When Cd6Se5Te [Cm] is calculated with GGA-PBEsol, the hole mass (harmonic mean over directions) is 0.201 m_e.
We ran GLLB-SC on Ruddlesden-Popper Sr2ZrO4 [I4/mmm] (-1.5% equibiaxial strain in (001)) and found that its hole mass (harmonic mean over directions) is 1.851 m_e.
When monoclinic In2AlAs3 [Cc] (-2% equibiaxial strain in (010)) is calculated with TASK, the calculated band gap is 1.62 eV.
We ran SevenNet-0 (machine-learned potential) on tetragonal Pr2CuS4 [I4/mmm] and found that its elastic constant C44 is 17.06 GPa, its Poisson's ratio (Hill average) is 0.375, its longitudinal speed of sound in a polycrystal is 4.913 km/s, its transverse speed of sound in a polycrystal is 2.197 km/s and its elastic Debye temperature is 265.2 K.
We ran GGA-PBE on Pd2Ni2GeSi3 [Pm] and found that its density of states within about 0.2 eV of the Fermi level is 0.298 states/eV per atom.
When defect chalcopyrite HgGa2Se4 [I-4] (-3% biaxial strain in the (110) plane, other dimensions held) is calculated with PBE+D3(BJ), the hole mass (harmonic mean over directions) is 0.228 m_e.
We ran optB86b-vdW on HfMoCN [P3m1] and found that its density of states within about 0.2 eV of the Fermi level is 0.682 states/eV per atom and its mean Fermi velocity is 3.206 10⁵ m/s.
When rhombohedral InAlO3 [R3c] is calculated with SevenNet-l3i5 (machine-learned potential) (remark: without LO-TO splitting), the highest zone-center phonon is 669 cm-1.
We ran GGA-PBE on tetragonal ordered HfSn0.5Si0.5O4 [I-4m2] (under uniaxial strain of +1.2% in the [110] direction) and found that its energy relative to the unstrained cell is 0.703 meV/atom and its uniaxial stress, positive in tension is 1.540 GPa.
We ran r2SCAN meta-GGA on rhombohedral B13N2 (under 8 GPa) and found that its volume is 6.9 Å³/atom. When B13N2 (R-3m) at ambient pressure is measured, the volume is 7.00 Å³/atom (297 K, diffraction).
We ran DFT-LDA on hexagonal ordered W0.5Mo0.5O2 [P-6m2] and found that its electron effective mass is 0.65 m_e.
When cubic CsPbBr3 [Pm-3m] (+1.5% uniaxial strain along [110]) is calculated with GGA-PBEsol, the hole mass (harmonic mean over directions) is 0.136 m_e, the energy relative to the unstrained cell is 0.358 meV/atom and the uniaxial stress, positive in tension is 0.215 GPa. In experiments on unstrained CsPbBr3 (Pnma), the hole mass is 0.24 m_e (single crystal, angle-resolved photoelectron spectroscopy).
We ran GGA-PBEsol on rhombohedral InGaZnO4 (IGZO) [R3m] (-1% equibiaxial strain in (0001)) and found that its electron effective mass is 0.19 m_e. When unstrained InGaZnO4 (R-3m) is measured, the electron mass is 0.2 m_e (Seebeck coefficient against carrier density).
We ran PBEsol+SOC on trigonal ordered Sn0.25Si0.625Ge0.125 [P3m1] (under uniaxial strain of +1% in the [11-20] direction) and found that its calculated band gap is 0.00 eV.
When NbSbO5 [Cc] (-1.6% biaxial strain in the (001) plane) is calculated with GGA-PBE, the calculated smallest direct gap is 2.210 eV.
When monoclinic ordered In0.75Ga0.25Bi [Cm] is calculated with GGA-PBE, the volume is 38.5 Å³/atom.
We ran MACE-MPA-0 (machine-learned potential) on cubic nickel(II) oxide (+2.4% equibiaxial strain in (001)) (remark: not the ground state) and found that its volume is 9.9 Å³/atom. As measured, unstrained NiO (Fm-3m) has a volume of 9.11 Å³/atom (diffraction).
When an isolated sheet of SnSe (tin monoselenide) is calculated with GLLB-SC, the calculated smallest direct gap is 1.438 eV.
We ran GGA-PBEsol on cubic Cs2ReCl6 (cesium hexachlororhenate) [Fm-3m] and found that its volume is 29.6 Å³/atom. Measurements on Cs2ReCl6 (Fm-3m) find a volume of 29.96 Å³/atom (diffraction).
When NaCl (table salt) (under uniaxial strain of +3% in the [111] direction) is calculated with GGA-PBEsol (remark: without LO-TO splitting), the highest zone-center phonon is 169 cm-1. Experiment gives NaCl (Fm-3m) a highest zone-centre phonon of 164 cm⁻¹ (film, far-infrared transmission).
We ran PET-OMat-S (machine-learned potential) on cubic PtAl2 (platinum dialuminide) [Fm-3m] (lattice fixed to that of PtIn2) and found that its shear modulus (Hill average) is 28.06 GPa, its Young's modulus (Hill average) is 62.52 GPa, its elastic constant C11 is 57.85 GPa, its elastic constant C12 is 11.57 GPa and its elastic constant C44 is 31.92 GPa.
We ran DFT-LDA on trigonal CoPt2Ni [P3m1] (+3% (0001) biaxial strain, out-of-plane dimension fixed) and found that its magnetic moment is 0.82 μB/atom.
We ran vdW-DF-C09 on rhombohedral Mn2CoAgSb2 [R3m] (under uniaxial strain of -1% in the [11-20] direction) and found that its magnetic moment is 1.34 μB/atom.
We ran r2SCAN meta-GGA on rhombohedral BaSi2 (barium disilicide) [R-3m] and found that its volume is 26.5 Å³/atom. Experiment gives BaSi2 (P-3m1) a volume of 25.20 Å³/atom (diffraction).